compound; space group; system; functional; calculated electronic band gap [eV]; experimental value
Cd2Si7P7Te2; P-3; -; r2SCAN+rVV10; 0.74; -
CsCdAs; #194; -; HSE06 with spin-orbit coupling; 0.44; -
lanthanum cobaltite; #6; -; DFT-HSE06; 1.81; LaCoO3 (rhombohedral distorted perovskite, R-3c): band gap = 0.6 eV
tantalum oxytribromide; #136; -; DFT-HSE06; 3.32; -
RaS2O7; #15; -; r2SCAN+rVV10; 5.57; -
chalcopyrite BeSnP2; -; -; DFT-r2SCAN; 1.21; -
AgI8Br; C2; -; DFT-HSE06; 1.60; -
Na2Ni3S4; #69; -; DFT-r2SCAN; 0.59; -
Ta2Co3Si4; #64; -; DFT-r2SCAN; 0.00; -
RbCu2VO5; P4mm; -; DFT-HSE06; 2.88; -
BaZn(CO3)F2; #176; without spin polarization; r2SCAN+rVV10; 5.81; -
CaB2S4; #82; start: r²SCAN; GW (G₀W₀@r2SCAN); 5.10; -